| Compound | Symmetry | Theory | Result | observed |
|---|---|---|---|---|
| Tl2AuNbO4 | No. 123 | r²SCAN+rVV10 | density 9.86 g/cm³; energy above competing phases 51 meV/atom; cohesive energy 4.96 eV/atom | - |
| NbFe$_{6}$Ge$_{6}$ | P6/mmm | PBE | largest atomic moment 2.06 μB; magnetisation 0.00 T; size of the spin polarisation at Fermi level 0.0 %; lead of parallel spins over the best other order -47 meV per magnetic atom | ordered moment 2.05 μB (for Fe, 2 K, powder neutron diffraction) |